Ho3Pd4Ge4 (space group Immm)
functional: r²SCAN
volume: 18 Å³ per atom
expt.: volume 17.97 Å³/atom (diffraction)

C18H42O2OsP2 (space group P-1)
functional: r2SCAN+rVV10
volume: 8 Å³ per atom

perovskite-type TbRh3B
functional: r²SCAN
volume: 15 Å³ per atom
expt.: volume 14.55 Å³/atom (diffraction)

Cs2MnCl2F2 (space group I4/mmm)
functional: r2SCAN+U+rVV10
volume: 25 Å³ per atom

Mg4Ag3Ge (space group R-3m)
functional: r²SCAN
volume: 18 Å³ per atom

La8Ge3Sb3 (space group C2)
functional: r2SCAN+rVV10
volume: 31 Å³ per atom

Sc2P (space group P4/nmm)
functional: r²SCAN
volume: 19 Å³ per atom

BaCa3Pt (space group P-1)
functional: r2SCAN+rVV10
volume: 40 Å³ per atom